Simulation summary

Zn₃O₂S (Imm2), at 12 GPa; GW (G0W0 from PBE); theoretical Eg^dir: 1.869 eV
MoTe2, sheet; HSE06@PBE; theoretical Eg^dir: 1.487 eV
InGaAlP₃ (Cm), at 4 GPa; r²SCAN; theoretical Eg^dir: 1.984 eV
Sr₂CaMoO₆ (Fm3̄m); GGA-PBEsol; theoretical Eg^dir: 2.136 eV [experiment: Sr2CaMoO6 (P21/c): optical gap = 2.7 eV (at room temperature, from the onset of optical absorption)]